Simulation summary

* PbRu3O8 (space group C2/m), -2% uniaxial deformation along [001]: GFN1-xTB (tight binding) atomic volume 12 Å^3/atom
* HfZrSn2Se8, ultrathin sheet, +3% in-plane biaxial strain: LDA (remark: doubtful) density of states within about 0.2 eV of the Fermi energy 0.210 states/eV per atom
* Sr3VMoO7 (space group I4mm): PBE E_form -2.6 eV per atom
* IrCoSi2 (space group P21): PBE (remark: doubtful: it includes the strain energy of another functional's geometry) E_form -0.5 eV per atom
* cubic Cs3Sb, at 1.5 GPa: PBE theoretical smallest valence-to-conduction band gap at the same k-point 1.155 eV [lab value: Cs3Sb (alloy, Fd-3m) at ambient pressure: band gap = 1.6 eV (300 K)]
* TiTaAl6 (space group C2/m): SCAN (remark: doubtful: it includes the strain energy of another functional's geometry) E_form -0.4 eV per atom
* In2PAs (space group P-4m2), +4.5% uniaxial strain along [001], other dimensions held: PBEsol energy relative to the unstrained structure 13.49 meV per atom, σ_uniaxial (tensile > 0) 3.597 GPa
* MgZn3O4 (space group Cm), +2% uniaxial deformation along [001]: PBE energy relative to the unstrained structure 1.767 meV per atom, σ_uniaxial (tensile > 0) 2.420 GPa
* Ti3NiSi8 (space group Cmmm), lattice fixed to that of Co3NiSi8: r2SCAN density of states within about 0.4 eV of the Fermi energy 0.433 states/eV per atom
* SrRuSe3 (space group Imma): r2SCAN density of states within about 0.2 eV of the Fermi energy 0.793 states/eV per atom
* InGa5P3As3 (space group Pm), -3% uniaxial deformation along [100]: PBEsol maximum first-shell bond length around gallium 2.457 angstrom, mean transverse strain ε_trans 0.740 %
* Ba2PbTiO6 (space group Fm-3m): PBEsol (remark: doubtful) theoretical bandgap 1.5 eV
* PtGeO2 (space group P4mm): r²SCAN+rVV10 atomic volume 14 Å^3/atom
* Hf2CN (space group C2), +2.25% (001) biaxial strain: LDA density of states within about 0.4 eV of the Fermi energy 0.242 states/eV per atom
* Cs4GaVAs4 (space group I222), -3.6% biaxial strain in the (010) plane: PET-OMat-S (machine-learned potential) energy relative to the unstrained structure 10.32 meV per atom, average in-plane normal stress (+ tensile, − compressive) -1.243 GPa
* SnGeO4 (space group P-42_1m): PBEsol E_form -1.7 eV per atom